Simulation summary

According to SevenNet-0 (machine-learned potential), cubic ZrFe2Zn20 (Fd-3m, no. 227) has a Voigt–Reuss–Hill shear modulus of 26.02 GPa, a polycrystalline Young's modulus (Hill) of 71.78 GPa, an elastic tensor component C11 of 126.5 GPa, an elastic tensor component C12 of 85.42 GPa, an elastic tensor component C44 of 30.49 GPa and a ν_VRH of 0.379.
According to r²SCAN+D3(BJ)+SOC, the (100) surface of BaPtGa3 (I4mm) (8.9 Å film) (remark: doubtful: it includes the strain energy of another functional's geometry) has a surface energy σ of 1.05 J/m^2.
According to rVV10, a neutral vacancy on the oxygen sublattice in rhombohedral Cs2Sn2O3 (R-3m, no. 166) (28-atom supercell, referenced to the pure elements) (remark: doubtful: it includes the strain energy of another functional's geometry) has a formation enthalpy of 4.02 eV.
At the r²SCAN+D4 level, a sodium-for-bismuth substitution in hexagonal Bi2Si3O9 (P63/m, no. 176) (1 of 4 replaced) shows a computed maximum gap around the Fermi energy of 2.721 eV and a computed electronic gap between occupied and empty levels of 1.256 eV.
At the DFT (PBEsol) level, the (001) surface of V2Au (C2/m) (5.9 Å film) shows a computed bandgap energy of 0.00 eV.
According to DFT (LDA), an indium-for-cobalt substitution in hexagonal Co3Si (P63/mmc, no. 194) (1 of 18 replaced) (remark: doubtful: it includes the strain energy of another functional's geometry) has a ΔE_sub of 2.25 eV.
According to r²SCAN+rVV10, an antimony-for-bismuth substitution in orthorhombic BiCrO3 (Pnma, no. 62) (1 of 8 replaced) (remark: not the ground state) has a total magnetic moment per cell of 24 μ_B and a maximum site-projected spin moment of 2.555 μ_B.
According to DFT (r2SCAN), a tin-for-indium substitution (4-fold site) in cubic Pd3In7 (Im-3m, no. 229) (1 of 28 replaced) has an electronic DOS in a window of about ±0.4 eV centered on the Fermi energy of 0.215 states/eV per atom.
According to hybrid DFT (HSE06), the (010) surface of Mn2Co3Si (Cmmm) (6.0 Å film) has a net spin moment of 1.86 μB/atom.
According to hybrid DFT (HSE06), orthorhombic BaPbVO4 (Cmcm, no. 63) has a net spin moment of 0.14 μB/atom.
Experimentally, WV2O6 (P42/mnm) has a = 4.629, c = 8.912 Å (trirutile, X-ray powder diffraction). At the DFT (r2SCAN) level, tetragonal WV2O6 (P42/mnm, no. 136) shows an a-axis lattice constant of 4.621 angstrom and a c lattice constant of 8.865 angstrom.
According to SOGGA, the (100) surface of Hf2Te (C2/m) (22.6 Å film) has an E_vac − EF of 3.95 eV.
According to DFT (r2SCAN), tetragonal ScMnPb (P4/nmm, no. 129) has a net spin moment of 1.29 μB/atom.
At the DFT (r2SCAN) level, a platinum-for-copper substitution (next to 8 Cu and 4 Rh) in triclinic Rh2Cu5 (P-1, no. 2) (1 of 20 replaced) shows an a-axis lattice constant of 4.479 angstrom, a length of lattice vector b of 6.165 angstrom, a c lattice constant of 6.762 angstrom, an average distance from the dopant site to its 12 nearest neighbors of 2.629 angstrom and an atomic volume change ΔΩ/Ω0 of 1.255 %.
According to DFT (LDA), a nitrogen-for-oxygen substitution (site 1 of 4) in orthorhombic ordered Ba0.5Ca0.5SnO3 (Pmn21, no. 31) (1 of 24 replaced) has a total magnetic moment per cell of 1 μ_B and a maximum site-projected spin moment of 0.666 μ_B.
When bulk PdTe (NiAs type, P63/mmc) is measured, the band gap is 0 eV (a metal, no gap). According to vdW-DF3-opt1, the (11-20) face of kotulskite (PdTe) (10.4 Å thick) has a computed bandgap energy of 0.00 eV.
At the DFT (r2SCAN) level, a sheet of Nb2Se3 (P3m1) (3 layers) shows an electronic DOS in a window of about ±0.2 eV centered on the Fermi energy of 0.458 states/eV per atom.
At the rev-vdW-DF2 level, a hafnium-for-vanadium substitution in rhombohedral VMo7 (R-3m, no. 166) (1 of 4 replaced) (remark: doubtful: it includes the strain energy of another functional's geometry) shows a ΔE_sub of 0.04 eV.
At the rev-vdW-DF2 level, monoclinic AgAuB2O4 (C2, no. 5) shows a volume of 12.8 Å3/atom.
At the DFT (r2SCAN) level, a silver-for-aluminum substitution in 211 MAX phase V2AlC (1 of 8 replaced) shows a ΔE_sub of 1.49 eV.
At the PET-MAD-S 1.6 (machine-learned potential) level, the tetragonal Ta2WTiC4 (100) surface (I-4m2, no. 119) (6.6 Å thick) shows a surface energy σ of 1.42 J/m^2.
At the r²SCAN+rVV10 level, the orthorhombic ScNbCo2Sb2 (110) surface (Pmn21, no. 31) (11.3 Å thick) shows a computed bandgap energy of 0.17 eV.
According to DFT (PBEsol), the (10-10) surface of MgLaAu2Zn2 (P-3m1) (11.6 Å film) has an electronic DOS in a window of about ±0.2 eV centered on the Fermi energy of 0.645 states/eV per atom.
According to DFT (r2SCAN), a film with its surfaces parallel to the (100) planes of Pd2ZnIn2 (~10 Å thick, indexed on the ordered crystal's axes, outermost In replaced by Tl) has an E_vac − EF of 4.27 eV.
According to DFT (r2SCAN), the tetragonal PtAu (001) surface (P4/nmm, no. 129) (8.1 Å thick) has a surface energy σ of 1.15 J/m^2.
At the PBEsol+DMFT level, tetragonal CoPt2 (I4/mmm, no. 139) shows a maximum dynamically screened moment of a d shell in the paramagnetic state of 1.433 μ_B, a largest instantaneous d-shell magnetic moment of 1.849 μ_B and a ratio of the quasiparticle effective mass to the band mass of 2.711.
According to DFT (PBEsol), monoclinic Ba4Bi7Sb (P2/m, no. 10) has an electronic DOS in a window of about ±0.4 eV centered on the Fermi energy of 0.522 states/eV per atom and a mixing enthalpy with respect to Fd-3m BaBi2 and Fd-3m BaSb2 of 1.449 meV per atom.
At the rVV10 level, the neutral tellurium self-interstitial in tetragonal ordered PbSe0.375Te0.625 (P-4m2, no. 115) (32-atom supercell, referenced to the pure elements) (remark: doubtful: it includes the strain energy of another functional's geometry) shows a formation enthalpy of 2.34 eV.
When V5S4 (I4/m) is measured, the volume is 14.47 Å³/atom (diffraction). According to PET-MAD-S 1.6 (machine-learned potential), V5S4 (I4/m) has a volume of 14.0 Å3/atom.
At the HSE06@PBE level, the (100) surface of ferruccite (NaBF4) (Cmcm) (10.2 Å film) shows a computed minimum vertical band gap of 10.23 eV.
According to SevenNet-l3i5 (machine-learned potential), monoclinic BaCu2Si (C2/m, no. 12) has a volume of 21.6 Å3/atom.
According to HISS, monoclinic ordered Hf0.25Zr0.75Sb0.5P0.5 (Cm, no. 8) has a computed bandgap energy of 0.00 eV.